First-principles data

When C5H3ClN2O2 (P1) at ambient pressure is measured, the volume is 11.50 Å³/atom (100 K, diffraction). According to r2SCAN+D4, C5H3ClN2O2 in P1 (at 8 GPa) has an average volume per atom of 8.8 A^3/atom.

According to DFT-HSE06, Al7As4Sb3 in R3, No. 146 (+0.8% uniaxial strain along [0001]) has an average volume per atom of 25.6 A^3/atom.

Measurements on unstrained NaCl (Fm-3m) find a volume of 22.19 Å³/atom (diffraction). According to DFT-PBEsol, NaCl in R3m (-1.5% biaxial strain in the (11-20) plane) has an average volume per atom of 29.0 A^3/atom.

According to MACE-MPA-0 (machine-learned potential), Ba4O12Ru2TaZr in R-3m, No. 166 (-1% biaxial strain in the (0001) plane) has an average volume per atom of 14.7 A^3/atom.

In experiments on I3Si (R-3), the volume is 40.90 Å³/atom (173 K, diffraction). At the PBEsol+D3 level, I3Si in R-3, No. 148 shows an average volume per atom of 38.4 A^3/atom.

According to DFT-r2SCAN, Hg3Se2Te2Zn in Pmm2, No. 25 has an average volume per atom of 30.6 A^3/atom.

According to rev-vdW-DF2, CdCu2O4Zn in Pmmm, No. 47 has an average volume per atom of 12.2 A^3/atom.

At the DFT-r2SCAN level, NbSb6O12 in R-3 shows an average volume per atom of 15.8 A^3/atom.